First-principles data

Formula  Space group  Case  Method  Remark  Result  experimental value
Pb4Ga4GeS12  P-421c  structure from r2SCAN relaxation  G0W0@r2SCAN, plus r2SCAN's shift by spin-orbit coupling  -  theoretical VBM–CBM gap 3.1 eV  band gap 2.35 eV (tetragonal, approximate)
Ca10Ge16B6O51  Pba2  -  rev-vdW-DF2  -  atomic volume 11 Å3/atom  -
spinel CoCr2O4  Fd-3m  -  B3LYP  -  spin magnetic moment μS on the cobalt atom 2.48 μ_B; spin magnetic moment μS on the chromium atom 2.46 μ_B  -
dimorphite (As4S3)  Pnma  -  r2SCAN+D3  -  single-crystal elastic constant C33 15.5 GPa; single-crystal elastic constant C44 8.6 GPa; single-crystal elastic constant C66 8.0 GPa  -
ilmenite NaBiO3  -  -  HSEsol  -  heat of formation -1.2 eV per atom  -
CaBi2  Cmcm  -  rVV10  -  compressional wave velocity vp 2.78 km s⁻¹; S-wave velocity VS 1.45 km s⁻¹; ΘD 150 K  Debye temperature 157 K (orthorhombic ZrSi2 type, single crystal, calorimetric, low-temperature specific heat in 500 Oe)
hexagonal close-packed Re  -  -  optB88-vdW  -  compressional wave velocity vp 5.34 km s⁻¹; S-wave velocity VS 2.87 km s⁻¹; ΘD 386 K  longitudinal speed of sound 5.3 km/s (polycrystal), transverse speed of sound 2930 m/s (hcp), Debye temperature 415 K (hcp)
PrScO3  Pnma  -  LAK  -  atomic volume 13 Å3/atom  volume 13.01 Å³/atom (298 K, diffraction)
MnP-type PtGe  Pnma  -  DFT (r2SCAN)  -  cohesive energy (Ec) 5.25 eV per atom  -
Gd2CuO4  I4/mmm  -  BLYP  in its own antiferromagnetic order  magnetic moment per atom 0.0 μ_B/atom  -
Bi3FeMo2O12  C2/c  -  revPBE  -  spin magnetic moment μS on the iron atom 3.61 μ_B  -
ilmenite MgTiO3  -  -  rev-vdW-DF2  -  theoretical Eg (direct) 3.60 eV  band gap 3.7 eV (geikielite)
Ni3Sn-type Mg0.75Cd0.25  -  -  DFT (PBEsol)  -  compressional wave velocity vp 4.51 km s⁻¹; S-wave velocity VS 2.48 km s⁻¹; ΘD 297 K  Debye temperature 290 K (measured at about half the Debye temperature)
Bi2ZnB2O7  Pba2  -  DFT (r2SCAN)  -  a-axis lattice constant 10.838 angstrom; b 11.012 angstrom; c 4.907 angstrom  a = 10.823, b = 11.016, c = 4.884 Å (293 K, diffraction, on the paper's own axes)
distorted rutile MoO2  -  -  HSE06+D3  -  a-axis lattice constant 5.492 angstrom; b 4.833 angstrom; c 5.587 angstrom; angle β between lattice vectors a and c 119.77 degrees  a = 4.86, c = 2.79 Å (distorted rutile, rutile-type tetragonal cell of distorted structure, on the paper's own axes)
spinel CdCr2S4  -  structure from r2SCAN relaxation  r2SCAN0  -  theoretical VBM–CBM gap 3.0 eV  optical gap 1.57 eV (optical absorption edge at room temperature)